Calculated properties

* InCdYO4 in R3m: hybrid DFT (HSE06) computed lowest direct bandgap 2.459 eV
* ordered Sc0.75Al0.25N in I4/mmm, +1% biaxial strain in the (001) plane: HSEsol computed lowest direct bandgap 1.311 eV
* ordered Cs1.5Rb0.5Te in P-4m2: AK13 computed lowest direct bandgap 4.911 eV
* GaN, +2.4% uniaxial strain along [1-100]: DFT (r2SCAN) computed lowest direct bandgap 2.157 eV [experiment: unstrained GaN (2H, P63mc): band gap 3.39 eV (direct)]
* LiBO2 in Cc: M11 computed lowest direct bandgap 12.39 eV [experiment: LiBO2 (P21/c): optical gap 7.56 eV (vacuum-UV transmission cutoff)]
* 3R-AlCuO2, +0.8% uniaxial strain along [11-20]: DD-RSH-CAM computed lowest direct bandgap 5.308 eV
* LuRbO2 in P63/mmc: mBJ computed lowest direct bandgap 5.431 eV
* SiSeH2 in Cm, on the lattice of SiSH2: DSH computed lowest direct bandgap 3.568 eV
* ordered Sr0.25Ca0.75O in Pm-3m: hybrid DFT (HSE06) computed lowest direct bandgap 5.021 eV
* Pb3Sn2Se2Te3 in R3m, -2.4% uniaxial strain along [1-100], other dimensions held: PBEsol0 computed lowest direct bandgap 0.860 eV
* GeSi5 in Imm2, at 4 GPa: HSE12s computed lowest direct bandgap 1.550 eV
* Sn2O3 in C2/m, +2% biaxial strain in the (001) plane, other dimensions held: GW (G₀W₀@PBEsol) computed lowest direct bandgap 3.047 eV
* HgN2 in C2/m: DFT (PBEsol) (remark: doubtful) computed lowest direct bandgap 0.998 eV
* ordered Ga0.6Al0.4Sb in R3m: hybrid DFT (HSE06) computed lowest direct bandgap 0.955 eV [experiment: Ga0.6Al0.4Sb (alloy, F-43m): band gap 1.16 eV (300 K, cast ingot, p-type 8.6e17 to 2.8e18 cm-3, optical)]
* RuCa4N4 in P-1: r2SCAN+rVV10 (remark: doubtful: the gap is so narrow that the bands may be crossed or inverted) computed lowest direct bandgap 0.321 eV
* ZnMg2O3 in P-3m1: hybrid DFT (HSE06) computed lowest direct bandgap 5.054 eV
* ZrSrTeO6 in P312: evGW0@r2SCAN computed lowest direct bandgap 5.540 eV
* ordered GaP0.4As0.4Sb0.2 in R3m: hybrid DFT (HSE06) computed lowest direct bandgap 0.500 eV
* LuGe2NbO8 in I-4: hybrid DFT (HSE06) computed lowest direct bandgap 4.599 eV
* Sn2CaSe3 in Immm, +0.75% shear strain between [001] and [010]: DD-RSH-CAM computed lowest direct bandgap 0.876 eV
* Cs2Sr2PBi in P4mm, +3% biaxial strain in the (100) plane, other dimensions held: HSE12 computed lowest direct bandgap 1.482 eV
* CdHgS2 in I-42d: DFT (PBEsol) computed lowest direct bandgap 0.205 eV
* RhLaF6 in R-3: hybrid DFT (HSE06) computed lowest direct bandgap 4.505 eV
* InTaSeCl4 in C2: DD-r2SCANH computed lowest direct bandgap 3.255 eV